Computed values

crystal; space group; system; theory; result; experimental value
LaCu2Ge2; I4/mmm; (103) surface plane; RPBE; RPBE E_ads(N2, molecular) -0.13 eV; -
CaC2-type YC2; -; (110) surface plane, slab: large; RPBE; ΔE_OH* (RPBE) -1.01 eV; -
Ca3GeO; Pnma; -; DFT (r2SCAN); cell volume per atom 20.9 Å³ per atom; volume 21.12 Å³/atom (diffraction)
SrTm2S4; Pnma; (100) surface plane; DFT (r2SCAN); surface energy per unit area 0.66 J m⁻²; -
Zr6TiN8; Fm-3m; -; DFT (r2SCAN); heat of formation -1.89 eV atom⁻¹; -
NbFe3Al2; C2/m; -; DFT (r2SCAN); heat of formation -0.19 eV atom⁻¹; -
BaTi(AsO4)2; C2/m; (201) surface plane; DFT (r2SCAN); surface energy per unit area 0.65 J m⁻²; -
Ag16Mg7Ga8GeF56; C2/m; -; DFT (r2SCAN); heat of formation -2.49 eV atom⁻¹; -
MgTi5N6; C2/m; -; DFT (PBEsol); cell volume per atom 9.3 Å³ per atom; -
Bi3TeSe6; P21/m; (10-3) surface plane; r²SCAN+rVV10; surface energy per unit area 0.25 J m⁻²; -
NaCuTe; P4/nmm; -; r²SCANh; "theoretical minimum direct band gap 1.82 eV; calculated density 5.26 g/cm3; energy relative to competing phases 13 meV/atom"; -
Bi2AlS4Cl; P21/m; -; HSE06+D3; "theoretical minimum direct band gap 2.25 eV; theoretical E_gap with SO coupling 1.43 eV; calculated density 5.06 g/cm3; energy relative to competing phases 100 meV/atom"; -
AgNb2Se4; Pnma; -; DFT (r2SCAN); "calculated density 6.37 g/cm3; energy relative to competing phases 12 meV/atom; cohesive energy Ec 4.54 eV atom⁻¹; Fermi-level density of states 0.11 per eV per atom"; -
ordered Sc4.5Al1.5N; P-3m1; -; DFT (r2SCAN); "calculated density 3.29 g/cm3; energy relative to competing phases 35 meV/atom; cohesive energy Ec 4.94 eV atom⁻¹; Fermi-level density of states 0.75 per eV per atom"; -
GaSn2Bi; R3m; -; r²SCAN+rVV10; magnetization M 0.00 μB/atom; -
Ba3YMg8(PO4)8; P-3; -; r²SCAN0; theoretical E_gap 1.23 eV; -